α-LiH₂N (#82), (110) plane strained biaxially by -1.5% by PBEsol (remark: without LO-TO splitting) => highest optical phonon frequency at Γ 3400 cm-1; vs experiment: unstrained LiH2N (I-4): highest zone-centre phonon 3310 cm⁻¹ (powder, FT-IR transmission)
CdHgSSe (#156), +0.75% uniaxial strain parallel to [11-20] by PBE (remark: without LO-TO splitting) => highest optical phonon frequency at Γ 231 cm-1
CsCl-type LiHg (#221), keeping the LiIn lattice by PBE (remark: without LO-TO splitting) => highest optical phonon frequency at Γ 211 cm-1
ordered Sn₀.₂₅Ge₀.₇₅ (#186), (0001) plane strained biaxially by +1% by GFN1-xTB (tight binding) (remark: without LO-TO splitting) => highest optical phonon frequency at Γ 238 cm-1